First-principles data

Compound & Space group & System & lab value & Method & Remark & Result \\
\hline
W-Ni compound WNi & No. 123 & biaxially strained by -2.4% in the (001) plane & - & PET-OMat-S (machine-learned potential) & - & elastic strain energy 13.09 meV/atom; direction-averaged in-plane stress σip (positive for tension) -5.787 GPa \\
SiGe5N8 & No. 82 & - & - & LAK & - & electron effective mass 0.26 m0 \\
Sn5S3Se7 & No. 8 & applied [010]–[100] shear of +6.75% & - & PBE+D3(BJ) & - & elastic strain energy 10.65 meV/atom; shear stress τ 2.044 GPa \\
zirconium titanium oxide ZrTiO4 & No. 115 & - & - & PBE & - & cell volume per atom 11 Å³ per atom \\
chalcopyrite AgInSe2 & - & - & volume = 27.27 Å³/atom (diffraction) & PBEsol & - & cell volume per atom 27 Å³ per atom \\
hafnium niobium titanium oxide HfNbTi2O8 & No. 8 & biaxially strained by -0.8% in the (100) plane & - & PBEsol & - & cell volume per atom 13 Å³ per atom \\
yttrium scandium aluminum nitride YScAlN3 & No. 156 & - & - & optB88-vdW & - & cell volume per atom 11 Å³ per atom \\
In2Ga2SeTe3 & No. 42 & biaxially strained by -3% in the (100) plane & - & r2SCAN & - & cell volume per atom 29 Å³ per atom \\
Pb6SeTe5 & No. 164 & uniaxially strained by +2% along [11-20], zero transverse strain & - & LAK & doubtful & orientationally averaged effective hole mass (harmonic average) 0.142 m0 \\
platinum cobalt silicide PtCoSi & No. 216 & - & - & PBE & - & cell volume per atom 14 Å³ per atom \\
LaCrTeO6 & No. 162 & - & - & HSE03 & - & largest atomic spin magnetic moment 2.475 Bohr magnetons \\
hexagonal Ni2In & P63/mmc & - & - & PBEsol & doubtful & DOS near EF (about ±0.2 eV) 0.634 states/eV per atom \\
indium iron oxide InFeO3 & No. 194 & applied [0001]–[11-20] shear of +3.6% & - & LDA & - & mean nearest-neighbour distance 1.936 Å; shortest O nearest-neighbour distance 1.880 Å; maximum distance from O to its first-shell neighbors 1.891 Å \\
CaRuO2Se & No. 123 & under 5 GPa pressure & - & r2SCAN & - & DOS near EF (about ±0.2 eV) 0.603 states/eV per atom \\
WMoS2Te2 & No. 187 & biaxially strained by +0.5% in the (10-10) plane & - & rev-vdW-DF2 & - & lattice constant c 13.27 Å; mass per unit volume 7.726 g/cc; mean nearest-neighbour distance 2.581 Å; shortest W nearest-neighbour distance 2.713 Å; maximum distance from W to its first-shell neighbors 2.716 Å; out-of-plane strain ε⊥ for the (10-10) orientation -0.282 % \\
Ni-Cu compound NiCu9 & No. 187 & - & - & r2SCAN & - & net magnetic moment μ 0.0 μB/atom \\
CsBe2BO3F2 & No. 155 & - & - & AM05 & doubtful & orientationally averaged effective hole mass (harmonic average) 2.557 m0 \\
YPtSb & F-43m & -1% biaxial strain in the (001) plane & unstrained YPtSb (F-43m): volume = 23.05 Å³/atom (diffraction) & r2SCAN+SOC & - & cell volume per atom 23 Å³ per atom \\
SnCd3Se3Te & No. 6 & cell parameters taken from SnGe3Se3Te & - & rev-vdW-DF2 & - & DOS near EF (about ±0.2 eV) 0.174 states/eV per atom \\
hexagonal La2O3 & - & biaxially strained by +1.5% in the (10-10) plane & unstrained La2O3 (Ia-3): volume = 18.62 Å³/atom (diffraction) & PET-OMat-S (machine-learned potential) & - & cell volume per atom 17 Å³ per atom \\
chromium molybdenum oxide CrMoO6 & - & nanosheet, biaxially strained in plane by +1% & - & HSE06 & doubtful & IP 9.9 eV \\
cubic BaZrO3 & Pm-3m & +1.6% biaxial strain in the (110) plane, other dimensions held & unstrained BaZrO3 (cubic perovskite, Pm-3m): band gap = 4.8 eV (powder, UV-visible spectroscopy) & HSE06@PBE & - & calculated band gap Eg 4.8 eV \\
antifluorite Ca2Ge & - & - & - & WC & - & calculated lowest direct bandgap 0.543 eV \\
SnSe & - & sheet & - & LDA & - & IP 4.8 eV \\